formula & symmetry & case & theory & remark & result & experiment \\
\hline
AlLuLa2O6 & P4/mmm & - & MACE-MPA-0 (machine-learned potential) & without LO-TO splitting & highest zone-center phonon 764 cm-1 & - \\
Al2PAs & F-43m & - & GFN1-xTB (tight binding) & - & highest zone-centre vibration of the computed cell 388.3 cm⁻¹; energy relative to the P-4m2 order 2.629 meV/atom & - \\
ZrPtSe4 & P-3m1 & -2% uniaxial strain along [11-20] & PBE+D3(BJ) & - & density of states within about 0.2 eV of the Fermi level 0.176 states/eV per atom; energy relative to the unstrained cell 3.285 meV/atom; uniaxial stress, positive in tension -2.347 GPa & - \\
Sn7ZnV10 & P-31m & - & DFT (PBE) & - & lattice constant a 8.079 Å; lattice constant c 5.386 Å & - \\
Ag2ZnGeS4 & I-4 & +1.5% biaxial strain in the (001) plane & HSE06@PBE & - & calculated smallest direct gap 2.055 eV & unstrained Ag2ZnGeS4 (tetragonal, I-42m): band gap 2.5 eV \\
Al3Ga3NP5 & Pmm2 & - & DFT (PBE) & - & density 3.317 g/cm³; mean distance to the nearest neighbour 2.301 Å; lattice constant a 3.793 Å; lattice constant b 3.793 Å; lattice constant c 15.97 Å; mean distance from the P site to its 4 nearest neighbours 2.359 Å & - \\
FeBr2 & - & sheet, +2% biaxial strain in its plane & DFT (PBEsol) & without LO-TO splitting & highest zone-center phonon 228 cm-1 & - \\
ordered Sn0.25Ge0.25Si0.5O2 & P2/m & +0.75% (001) biaxial strain & SevenNet-l3i5 (machine-learned potential) & - & volume 9.5 Å³/atom & - \\
ordered SrZr0.5Hf0.5O3 & P4/mmm & under 16 GPa & DFT (PBE) & - & calculated smallest direct gap 3.797 eV & - \\
Li4Cl3Br & Cmmm & -3% uniaxial strain along [100] & HSE06@PBE & - & calculated band gap 6.74 eV & - \\
ordered Ga1.5Al0.5O3 & R3 & (0001) plane strained biaxially by +1.6%, remaining dimensions unchanged & HSE06@PBE & - & calculated smallest direct gap 4.877 eV & Ga1.5Al0.5O3 (alloy, monoclinic beta, C2/m): band gap 5.15 eV (film, XPS energy loss onset) \\
Cu3Pt2Co3 & P4mm & - & AM05 & - & density of states within about 0.2 eV of the Fermi level 0.867 states/eV per atom; spin polarisation near the Fermi level -57.69 %; largest spin moment on one atom 1.837 μB & - \\
Al2GaSrSi & P-3m1 & [1-100] axis strained uniaxially by -1% & r2SCAN meta-GGA & - & volume 23.2 Å³/atom & - \\
alpha-quartz BeF2 & - & - & PET-OMat-S (machine-learned potential) & - & volume 11.9 Å³/atom & volume 11.21 Å³/atom (100 K, diffraction) \\
WMoO4 & P-6m2 & -3% biaxial strain in the (0001) plane & DFT-LDA & - & volume 10.5 Å³/atom & - \\
Ni4WTi & F-43m & - & SCAN & - & density of states within about 0.2 eV of the Fermi level 0.782 states/eV per atom; spin polarisation near the Fermi level 28.31 %; largest spin moment on one atom 0.822 μB & - \\
ScYO3 & P3m1 & cell parameters taken from InScO3 & DFT (PBE) & - & calculated band gap 3.85 eV & ScYO3 (phase not stated): band gap 5.8 eV (film, co-sputtered on Ge) \\
VTiO4 & Pc & [001] axis strained by +1.5%, remaining dimensions unchanged & MACE-MPA-0 (machine-learned potential) & - & energy relative to the unstrained cell 1.860 meV/atom; uniaxial stress, positive in tension 3.715 GPa & - \\
AlRuNbTi & F-43m & under 10 GPa & DFT (PBE) & - & density of states within about 0.2 eV of the Fermi level 1.225 states/eV per atom; mean Fermi velocity 2.592 10⁵ m/s & - \\
Hf2ScRbO6 & Amm2 & under 7.5 GPa & r²SCANh & - & calculated band gap 4.91 eV & - \\
Sn4S3Se5 & Cm & +2% biaxial strain in the (100) plane & DFT-LDA & - & calculated band gap 0.22 eV & - \\
Ti2HfBa3O9 & Amm2 & [001] axis strained uniaxially by +1.2% & SevenNet-l3i5+D3(BJ) (machine-learned potential) & - & volume 13.9 Å³/atom & - \\
W2BiTlO6 & Pmm2 & - & TPSS & doubtful: it includes the strain energy of another functional's geometry & formation energy -1.39 eV/atom & - \\
W5V2N7 & Amm2 & - & PET-MAD-S 1.6 (machine-learned potential) & - & formation energy -0.55 eV/atom & - \\
BaKI3 & P4/mbm & - & HSE06@PBE & - & calculated smallest direct gap 4.168 eV & - \\
Ni3AgAl4 & Cmmm & +1.5% biaxial strain in the (001) plane & DFT (PBEsol) & doubtful & energy relative to the unstrained cell 3.413 meV/atom & - \\
Pd2SbHg & Fm-3m & - & DFT-LDA & - & volume 17.4 Å³/atom & - \\
HfPbLa2O6 & R-3 & under 4 GPa & DFT (PBE) & - & volume 15.9 Å³/atom & - \\
2H-ZnS & - & wurtzite input cell & DFT (PBE) & - & energy relative to the P63mc (form 1) structure 1.50 meV/atom & - \\
rock-salt LaSb & Fm-3m & - & PET-MAD-S 1.6 (machine-learned potential) & - & volume 35.1 Å³/atom & volume 34.35 Å³/atom (diffraction) \\
ordered AlAs0.5Sb0.5 & P3m1 & - & DFT-LDA & - & calculated band gap 0.44 eV & - \\
beta-tin Si & I41/amd & - & DFT (PBE) & - & lowest optical phonon at the zone centre (negative if imaginary) 130.2 cm⁻¹ & - \\